{"compound": "VW2MoSi8", "space_group": "P2/m", "system": "+2% biaxial strain in the (010) plane, other dimensions held", "method": "r²SCAN", "average DOS within approximately ±0.4 eV of the Fermi level [states/eV per atom]": 0.247, "E_strain [meV per atom]": 18.49, "half-trace of the in-plane stress tensor (compression negative) [GPa]": 10.63}
{"compound": "Ti2TaBa3O9", "space_group": "P4/mmm, no. 123", "system": "at p = 3 GPa", "method": "r²SCAN", "average DOS within approximately ±0.4 eV of the Fermi level [states/eV per atom]": 0.188}
{"compound": "FeAl3La4O12", "space_group": "Im-3m, no. 229", "method": "GGA-PBE", "remark": "doubtful", "average DOS within approximately ±0.4 eV of the Fermi level [states/eV per atom]": 0.192, "spin polarisation of the electronic states near the Fermi level [%]": -99.30}
{"compound": "Mo5B2Si (T2)", "system": "under biaxial strain of +2.4% in the (001) plane", "method": "GGA-PBEsol", "average DOS within approximately ±0.4 eV of the Fermi level [states/eV per atom]": 0.633, "E_strain [meV per atom]": 19.88, "half-trace of the in-plane stress tensor (compression negative) [GPa]": 10.21}
{"compound": "Fe6NbGe6", "space_group": "P6/mmm, no. 191", "lab value": "ordered moment = 2.05 μB (for Fe, 2 K, powder neutron diffraction)", "method": "LDA (VWN)", "average DOS within approximately ±0.4 eV of the Fermi level [states/eV per atom]": 1.001, "spin polarisation of the electronic states near the Fermi level [%]": -43.12, "max. atomic spin moment ms [Bohr magnetons]": 1.283}
{"compound": "VW2NbS8", "space_group": "Pmm2", "system": "+1% uniaxial strain along [100]", "method": "GGA-PBE", "average DOS within approximately ±0.4 eV of the Fermi level [states/eV per atom]": 0.291, "spin polarisation of the electronic states near the Fermi level [%]": -16.49}
{"compound": "ordered In0.5Ga0.5Se", "space_group": "P4/ncc, no. 130", "method": "LDA", "average DOS within approximately ±0.4 eV of the Fermi level [states/eV per atom]": 0.146}
{"compound": "L12 AgPt3", "space_group": "Pm-3m", "method": "AM05", "average DOS within approximately ±0.4 eV of the Fermi level [states/eV per atom]": 0.859}
{"compound": "Co6ZrGe3Si3", "space_group": "P-6m2, no. 187", "system": "at p = 3 GPa", "method": "optB88-vdW", "average DOS within approximately ±0.4 eV of the Fermi level [states/eV per atom]": 0.645}
{"compound": "AlGaNP", "space_group": "Cm, no. 8", "system": "under biaxial strain of -0.8% in the (001) plane", "method": "GGA-PBEsol", "average DOS within approximately ±0.4 eV of the Fermi level [states/eV per atom]": 0.040, "E_strain [meV per atom]": 1.266, "half-trace of the in-plane stress tensor (compression negative) [GPa]": -1.617}
{"compound": "Ta2NbWO8", "space_group": "P-1", "method": "GGA-PBE", "average DOS within approximately ±0.4 eV of the Fermi level [states/eV per atom]": 0.427}
{"compound": "Fe2Co3PtNi6", "space_group": "Pm", "system": "-2% biaxial strain in the (010) plane", "method": "GGA-PBEsol", "average DOS within approximately ±0.4 eV of the Fermi level [states/eV per atom]": 1.078, "spin polarisation of the electronic states near the Fermi level [%]": -48.70, "max. atomic spin moment ms [Bohr magnetons]": 2.711, "half-trace of the in-plane stress tensor (compression negative) [GPa]": -6.064}
{"compound": "FeTeS", "space_group": "P21/c, no. 14", "system": "uniaxially strained by +2% along [010], zero transverse strain", "method": "LDA", "remark": "doubtful", "average DOS within approximately ±0.4 eV of the Fermi level [states/eV per atom]": 0.638}
{"compound": "W2Ta5C7", "space_group": "R-3m, no. 166", "system": "at p = 10 GPa", "method": "rev-vdW-DF2", "average DOS within approximately ±0.4 eV of the Fermi level [states/eV per atom]": 0.353}
{"compound": "Pt3Zn", "space_group": "P4/mmm, no. 123", "system": "lattice fixed to that of FePt3", "method": "GGA-PBEsol", "average DOS within approximately ±0.4 eV of the Fermi level [states/eV per atom]": 0.752}
{"compound": "Pt6Pd2GeSi7", "space_group": "Pm, no. 6", "system": "lattice fixed to that of Pd2Ni6GeSi7", "method": "r²SCAN", "average DOS within approximately ±0.4 eV of the Fermi level [states/eV per atom]": 0.214}